{"formula": "Cd2S3SeZn2", "sg": "Pm, No. 6", "xc": "Stillinger-Weber (force field)", "mean atomic volume [Å3/atom]": 23}
{"formula": "nickel disilicide", "sg": "Fm-3m, No. 225", "case": "+2% [111] uniaxial strain", "xc": "SCAN", "mean atomic volume [Å3/atom]": 13, "experiment": "unstrained NiSi2 (Fm-3m): volume 13.17 Å³/atom (diffraction)"}
{"formula": "BrCl2Cu3", "sg": "Immm, No. 71", "xc": "PET-OMat-S (machine-learned potential)", "mean atomic volume [Å3/atom]": 18}
{"formula": "MnCo", "sg": "Pm-3m", "case": "-3% biaxial strain in the (111) plane", "xc": "DFT-PBEsol", "mean atomic volume [Å3/atom]": 11}